{"compound": "TiIr3", "space_group": "I4/mmm", "method": "PET-OMAD-S (machine-learned potential)", "K0 [GPa]": 299}
{"compound": "Hf2Pd", "space_group": "I4/mmm", "system": "+1% biaxial strain in the (001) plane", "method": "r2SCAN meta-GGA", "remark": "without LO-TO splitting", "highest optical phonon frequency at Γ [1/cm]": 174}
{"compound": "GaAlPSb", "space_group": "Pmm2", "system": "-2.4% uniaxial strain along [010]", "method": "DFT (PBEsol)", "polycrystalline transverse sound velocity [km/s]": 2.938, "Debye temperature (elastic) [K]": 337.8}
{"compound": "monoclinic NbAsP", "space_group": "Cm", "method": "DFT (PBEsol)", "polycrystalline transverse sound velocity [km/s]": 3.970, "Debye temperature (elastic) [K]": 512.2}
{"compound": "delafossite silver indium oxide", "space_group": "R-3m", "method": "DFT (PBEsol)", "remark": "doubtful: the gap is so narrow that the bands may be inverted", "effective mass of electrons [m0]": 0.31}
{"compound": "tetragonal LaRhGe3", "space_group": "I4mm", "method": "DFT (PBEsol)", "electrical resistivity at 300 K [μΩ cm]": 24}
{"compound": "half-Heusler hafnium nickel stannide", "space_group": "F-43m", "system": "+1.2% biaxial strain in the (001) plane", "method": "HSE06 hybrid DFT", "theoretical minimum vertical band gap [eV]": 1.393}
{"compound": "CsCl-type ZrRu", "system": "-1.5% biaxial strain in the (001) plane", "method": "DFT (PBEsol)", "atomic volume [A^3/atom]": 17, "lab value": "unstrained ZrRu (Pm-3m): volume 17.16 Å³/atom (diffraction)"}
{"compound": "trigonal In2ScN3", "space_group": "P-3m1", "method": "DFT (PBEsol)", "Debye temperature (elastic) [K]": 561.4}
{"compound": "rock-salt HfC", "space_group": "Fm-3m", "method": "PET-MAD-S 1.6 (machine-learned potential)", "speed of sound (longitudinal, polycrystalline) [km/s]": 5.998, "polycrystalline transverse sound velocity [km/s]": 3.735, "Debye temperature (elastic) [K]": 528.0, "lab value": "Debye temperature 552 K (NaCl type, from elastic constants)"}
{"compound": "tetragonal LaIrSi3", "space_group": "I4mm", "system": "-2% biaxial strain in the (001) plane", "method": "DFT (PBEsol)", "unit-cell parameter a [Å]": 4.170, "lattice parameter c [Å]": 9.966, "ρ_calc [g cm⁻³]": 7.961, "average nearest-neighbour interatomic distance [Å]": 2.506, "shortest bond length from Si to its first coordination sphere [Å]": 2.363, "longest Si–X distance (X = first-shell neighbor) [Å]": 2.566, "lab value": "unstrained LaIrSi3 (BaNiSn3 type, I4mm): a = 4.278, c = 9.831 Å (powder x-ray diffraction)"}
{"compound": "zinc-blende ZnS", "space_group": "F-43m", "method": "DFT (PBEsol)", "atomic volume [A^3/atom]": 19, "lab value": "volume 19.09 Å³/atom (diffraction)"}
{"compound": "α-quartz SiO2", "space_group": "P3121", "system": "+2% biaxial strain in the (0001) plane", "method": "BKS (force field)", "energy relative to the unstrained structure [meV per atom]": 2.890, "mean in-plane stress σ∥ (positive = tensile) [GPa]": 1.766}
{"compound": "cubic double perovskite caesium silver indium bromide", "method": "WC", "K0 [GPa]": 29}
{"compound": "rhombohedral KO3Br", "space_group": "R3m", "method": "vdW-DF-cx", "theoretical band gap [eV]": 3.0}
{"compound": "rhombohedral PbHgO2", "space_group": "R-3m", "method": "DFT (PBEsol)", "lowest zone-center optical phonon frequency (negative if imaginary) [1/cm]": 42.88}
{"compound": "tetragonal Hf2AlNbN4", "space_group": "I-4m2", "method": "DFT (PBEsol)", "K0 [GPa]": 282}
{"compound": "rhombohedral sodium hydrogen fluoride (NaHF2)", "space_group": "R-3m", "method": "DFT (PBE)", "atomic volume [A^3/atom]": 13, "lab value": "volume 11.98 Å³/atom (diffraction)"}
{"compound": "hexagonal ZrTaC2", "space_group": "P-6m2", "method": "PW91", "atomic volume [A^3/atom]": 12}
{"compound": "rock-salt titanium monocarbide", "space_group": "Fm-3m", "system": "-1.6% biaxial strain in the (001) plane", "method": "optB88-vdW", "ρλ along the c-axis [10⁻¹⁶ Ω m²]": 23.25}
{"compound": "zinc-blende mercuric selenide", "space_group": "F-43m", "method": "DFT (PBE)", "atomic volume [A^3/atom]": 31, "lab value": "volume 27.98 Å³/atom (diffraction)"}
{"compound": "hexagonal CuIr", "space_group": "P-6m2", "method": "DFT-LDA", "atomic volume [A^3/atom]": 13}
{"compound": "tetragonal silicon(IV) sulfide", "system": "-1.5% biaxial strain in the (001) plane", "method": "DFT (PBEsol)", "G_VRH [GPa]": 19.72, "Hill-averaged Young's modulus [GPa]": 47.98, "elastic modulus C11 [GPa]": 55.26, "elastic modulus C12 [GPa]": -2.41, "elastic modulus C13 [GPa]": 28.93}
{"compound": "Ruddlesden-Popper Ba2SnO4", "space_group": "I4/mmm", "system": "at 1.5 GPa", "method": "PBE0@PBE", "theoretical band gap [eV]": 5.2}